{"compound": "tetragonal Ta5RuGe2", "space_group": "P-4m2, #115", "method": "MACE-MPA-0 (machine-learned potential)", "lowest optical phonon at the zone centre (negative if imaginary) [cm⁻¹]": 78.89}
{"compound": "monoclinic Mg2HgZnS4", "space_group": "Cm, #8", "method": "TASK", "computed smallest direct gap [eV]": 2.613}
{"compound": "monoclinic ZrTi3Se12", "space_group": "Cm, #8", "system": "-0.5% axial strain in the [100] direction", "method": "HSE06+D3", "lattice constant a [Å]": 10.55, "lattice constant b [Å]": 7.182, "lattice constant c [Å]": 10.21, "density [g/cm³]": 5.529, "mean distance to the nearest neighbour [Å]": 2.456, "shortest distance from Zr to its first shell of neighbours [Å]": 2.678}
{"compound": "monoclinic Cu3AgZn2Si2Te8", "space_group": "C2, #5", "system": "(010) biaxial strain, ε = -0.5%", "method": "ωB97X", "onset of strong absorption (10 per μm) [eV]": 5.501, "reflectance at 589 nm [%]": 16.47, "refractive index at 589 nm": 2.366, "extinction coefficient at 589 nm": 0.000, "refractive index at 193 nm": 3.087, "extinction coefficient at 193 nm": 0.830}
{"compound": "trigonal Ge3Cl2Br4", "space_group": "P-3m1, #164", "system": "(0001) biaxial strain, ε = +1.2%", "method": "GLLB-SC", "computed band gap [eV]": 3.8}
{"compound": "trigonal SnVMoS6", "space_group": "P3m1, #156", "system": "under an applied pressure of 4 GPa", "method": "TASK", "density of states within about 0.2 eV of the Fermi level [states/eV per atom]": 0.257, "spin polarisation near the Fermi level [%]": 55.50, "largest spin moment on one atom [μB]": 1.440}
{"compound": "scheelite-type BaWO4", "space_group": "I41/a", "system": "-3.6% uniaxial strain along [001]", "method": "hybrid DFT (HSE06)", "lattice constant a [Å]": 5.720, "lattice constant c [Å]": 12.26, "density [g/cm³]": 6.379, "mean distance to the nearest neighbour [Å]": 1.937, "shortest distance from O to its first shell of neighbours [Å]": 1.783, "longest distance from O to its first shell of neighbours [Å]": 1.783, "experiment": "unstrained BaWO4 (tetragonal, I41/a): a = 5.64, c = 12.7 Å, density 6.4 g/cm³"}
{"compound": "FeCuAs2O6", "space_group": "R3", "method": "DFT (PBEsol)", "density [g/cm³]": 5.231, "mean distance to the nearest neighbour [Å]": 1.876, "lattice constant a [Å]": 5.363, "lattice constant c [Å]": 13.96, "mean distance from the As site to its 6 nearest neighbours [Å]": 2.246}
{"compound": "tetragonal Co4Rh5Zn", "space_group": "P4/mmm, #123", "method": "DFT (r2SCAN)", "reflectance at 589 nm [%]": 67.29, "refractive index at 589 nm": 2.718, "extinction coefficient at 589 nm": 4.406, "refractive index at 193 nm": 1.138, "extinction coefficient at 193 nm": 1.773}
{"compound": "Sb2O3", "space_group": "P63mc", "method": "M08-HX", "computed band gap [eV]": 4.0, "experiment": "Sb2O3 (senarmontite, Fd-3m): band gap 4.2 eV"}
{"compound": "orthorhombic Ga5Al3N8", "space_group": "Amm2, #38", "method": "BLYP", "remark": "doubtful: it includes the strain energy of another functional's geometry", "formation energy [eV/atom]": -0.9}
{"compound": "hexagonal U2Nb", "space_group": "P6/mmm, #191", "method": "hybrid DFT (HSE06)", "density of states within about 0.2 eV of the Fermi level [states/eV per atom]": 0.951, "mean Fermi velocity [10⁵ m/s]": 3.474}
{"compound": "rhombohedral Pb2ZnSnTe4", "space_group": "R3m, #160", "method": "PET-OMAD-S (machine-learned potential)", "shear modulus (Hill average) [GPa]": 11.42, "Young's modulus (Hill average) [GPa]": 31.55, "elastic constant C11 [GPa]": 51.56, "elastic constant C12 [GPa]": 40.51, "elastic constant C13 [GPa]": 37.18, "elastic constant C33 [GPa]": 67.94}
{"compound": "triclinic P8TeSe11", "space_group": "P1, #1", "method": "rev-vdW-DF2", "remark": "doubtful", "hole mass (harmonic mean over directions) [m_e]": 0.566}
{"compound": "tetragonal VAg5Zn4", "space_group": "P4/mmm, #123", "method": "DFT (PBEsol)", "density of states within about 0.2 eV of the Fermi level [states/eV per atom]": 0.467, "spin polarisation near the Fermi level [%]": 0.63, "largest spin moment on one atom [μB]": 0.351}
{"compound": "monoclinic Ca2Si3O8", "space_group": "C2/m, #12", "system": "(001) biaxial strain, ε = -1%", "method": "hybrid DFT (HSE06)", "longest distance from Ca to its first shell of neighbours [Å]": 2.433, "strain normal to the (001) plane [%]": 0.851}
{"compound": "Ag2HgSiS4", "space_group": "Pmn21", "system": "-3% biaxial strain in the (001) plane", "method": "DFT (PBEsol)", "volume [Å³/atom]": 21}
{"compound": "orthorhombic W2B3", "space_group": "Imm2, #44", "system": "(100) biaxial strain, ε = -0.5%", "method": "SevenNet-0 (machine-learned potential)", "volume [Å³/atom]": 10}
{"compound": "tetragonal Hf2FeIr2CoGa2", "space_group": "P-4m2, #115", "method": "DFT (PBEsol)", "elastic constant C13 [GPa]": 182.1, "elastic constant C33 [GPa]": 274.7, "elastic constant C44 [GPa]": 102.2, "largest spin moment on one atom [μB]": 0.961, "Poisson's ratio (Hill average)": 0.342, "longitudinal speed of sound in a polycrystal [km/s]": 4.677}
{"compound": "Ag5Sn3", "space_group": "C2/m", "method": "DFT (r2SCAN)", "density of states within about 0.2 eV of the Fermi level [states/eV per atom]": 0.297}
{"compound": "trigonal Eu2MgH6", "space_group": "P-3m1, #164", "method": "DFT (PBEsol)", "lattice constant a [Å]": 5.292, "lattice constant c [Å]": 3.992, "density [g/cm³]": 5.732, "mean distance to the nearest neighbour [Å]": 2.044, "experiment": "a = 5.506, c = 4.101 Å (joint refinement of neutron and synchrotron powder diffraction)"}
{"compound": "NiAs-type AlP", "method": "DFT-LDA", "density of states within about 0.2 eV of the Fermi level [states/eV per atom]": 0.170, "mean Fermi velocity [10⁵ m/s]": 6.167}
{"compound": "Hf3SnS7Se", "space_group": "P3m1", "method": "DSH", "computed smallest direct gap [eV]": 2.342}
{"compound": "orthorhombic Ba2CuO3", "space_group": "Immm, #71", "system": "-1.2% axial strain in the [010] direction", "method": "PBEsol+DMFT", "largest lasting moment of a d shell in the paramagnet [μB]": 0.050, "largest instantaneous moment of a d shell [μB]": 0.688, "mass enhancement of the quasiparticles": 1.199}